ordered In0.25Ga0.75N in P-4m2 | HSE06 hybrid DFT | theoretical largest eigenvalue gap in the neighborhood of the Fermi level 2.030 eV | theoretical energy gap between occupied and unoccupied states 2.030 eV [experiment: In0.25Ga0.75N (alloy, wurtzite, P63mc): band gap = 2.71 eV (film, spectroscopic ellipsometry)]
TiMo3Se2Te6 in P3m1 | rev-vdW-DF2 | enthalpy of formation -0.44 eV atom⁻¹
ScRh2Si2 in I4/mmm | GGA-PBEsol | enthalpy of formation -1.06 eV atom⁻¹
Ge2 Nb3 Si1 Ti3 in P-62m | r2SCAN meta-GGA | theoretical electronic band gap 0.00 eV
In2 S1 Se2, As incorporated on the Se sublattice (As_Se) (site 1 of 2) in a sheet, substituted fraction x = 1/8 | HSE06 hybrid DFT (remark: doubtful) | ionization potential 6.13 eV
Pb3 S2 Se1 in C2/c | PET-MAD-S 1.6 (machine-learned potential) | bulk elastic modulus 53 GPa
P1 Se2 Sr4 in Cmcm | r2SCAN meta-GGA | length of lattice vector a 4.344 Å | unit cell dimension b 14.37 Å | length of lattice vector c 14.69 Å
ordered Ca3Si0.5Ge0.5O in Fm-3m | HSE06 hybrid DFT (remark: doubtful: the cell and its end members may not have kept one structure) | enthalpy of mixing ΔH_mix from the Pm-3m end members Ca3GeO and Ca3SiO 0.079 meV/atom
Sc3FeIn3Ge2 in P31m, neutral Sc-on-Ge antisite, 27-atom cell | GGA-PBEsol | electronic DOS in a window of about ±0.4 eV centered on the Fermi energy 0.753 states/eV per atom
M-type GdTaO4, F incorporated on the O sublattice (F_O) (4-fold site), 12.5% F-doped | DSH (remark: doubtful: the run may have ended in a false, metastable or unconverged electronic or spin state) | total magnetic moment per cell 13 μ_B
Au3 Pt1 in C2/m | rMS-RPBEl | electronic DOS in a window of about ±0.4 eV centered on the Fermi energy 0.339 states/eV per atom
B1 Co1 La1 N1 in P4/nmm | r2SCAN meta-GGA | electronic DOS in a window of about ±0.2 eV centered on the Fermi energy 0.220 states/eV per atom
Be2 La2 O5 in C2/c, neutral interstitial H (H_i), 36 atoms per supercell, pure elements as reference | r2SCAN+D3(BJ)-ATM | defect formation enthalpy ΔH_f 2.12 eV
YZrZn in Cmcm, neutral Zr interstitial, 36-atom cell, from the pure elements | HSE06 hybrid DFT (remark: doubtful: it includes the strain energy of another functional's geometry) | defect formation enthalpy ΔH_f 3.33 eV
C1 Mg2 Rh6 in Fm-3m, (111) face, 4.5-Å-thick slab | r2SCAN meta-GGA | electronic DOS in a window of about ±0.2 eV centered on the Fermi energy 1.214 states/eV per atom
AlSb in F-43m, V substituting for Al, 1 in 16 | DFT-LDA | total magnetic moment per cell 2 μ_B | highest spin magnetic moment among all atomic sites 1.906 μ_B
Ir1 Ni2 Sc4 Zn1 in R-3m | rMS-RPBEl | electronic DOS in a window of about ±0.4 eV centered on the Fermi energy 0.611 states/eV per atom
Nb2 Pd1 in I4/mcm, (101) face, 4.0-Å-thick slab | AM05 | E_vac − E_F 3.72 eV
YPt3Ni2 in P6/mmm, Fe substituting for Ni, 1 in 12 | GGA-PBEsol | electronic DOS in a window of about ±0.4 eV centered on the Fermi energy 0.880 states/eV per atom | spin polarization ratio near the Fermi energy -3.60 % | total magnetic moment per cell 2.816 μ_B | highest spin magnetic moment among all atomic sites 2.742 μ_B
B1 S2 Se3 Y6 in C2/m | MACE-MPA-0 (machine-learned potential) | enthalpy of formation -1.70 eV atom⁻¹
SrLaSi4 in I-4m2, (100) surface, 4.4 Å film | MS-PBEl (remark: doubtful: it includes the strain energy of another functional's geometry) | γ_surf 0.91 J/m^2
Ba3As2P in P-62m, neutral Ba vacancy (site 1 of 2), 36-atom cell, from the pure elements | HSE06 hybrid DFT (remark: doubtful: it includes the strain energy of another functional's geometry) | defect formation enthalpy ΔH_f 4.12 eV
Ru2B3 in P63/mmc, Cl substituting for B (6-fold site), 1 in 24 | TM (remark: doubtful: it includes the strain energy of another functional's geometry) | substitution energy 5.85 eV
Y2Pt4NiGa3 in C222, Cd substituting for Ga (8-fold site), 1 in 9 | HSE06 hybrid DFT (remark: doubtful: it includes the strain energy of another functional's geometry) | substitution energy 0.88 eV
Co1 Fe2 Pd3 in P4/mmm, (110) face, 5.6-Å-thick slab | HSE06 hybrid DFT (remark: doubtful: the cells may be in different spin or electronic states, so their differences needn't come from the stated change) | total magnetic moment per atom 1.62 μB per atom
Ag1 In1 Ir1 Mg1 in F-43m, (110) face, 4.6-Å-thick slab | r2SCAN meta-GGA | mean nearest-neighbour (NN) spacing 2.697 Å | separation of the film's two opposite outermost atomic planes 2.628 Å | shortest interatomic contact 2.633 Å
NiAs-type AlP in P63/mmc, Pd incorporated on the Al sublattice (Pd_Al), substituted fraction x = 1/24 | HSE06 hybrid DFT | substitution energy 0.53 eV
Ag1 As1 Cu2 S4 in I-42m, neutral S antisite on the As site (S_As), supercell of 40 atoms | DFT-LDA | total magnetic moment per cell 0.917 μ_B | highest spin magnetic moment among all atomic sites 0.121 μ_B
Mo in Pm-3n, (001) face, 5.6-Å-thick slab | HSE06 hybrid DFT | theoretical electronic band gap 0.00 eV [experiment: bulk Mo (phase not stated): band gap = 0 eV (a metal, no gap)]
Ge3 Hf3 Zr2 in P63/mcm, Ta incorporated on the Zr sublattice (Ta_Zr), substituted fraction x = 1/8 | MS-PBEl | electronic DOS in a window of about ±0.4 eV centered on the Fermi energy 0.489 states/eV per atom
ordered PbS0.5Se0.5 in Fmmm, (010) face, 15.0-Å-thick slab | HSE06 hybrid DFT | EA 3.40 eV
Mn1 Sb2 Yb1 in P4/nmm, Mo incorporated on the Mn sublattice (Mo_Mn), substituted fraction x = 1/8 | SevenNet-l3i5 (machine-learned potential) | substitution energy 0.25 eV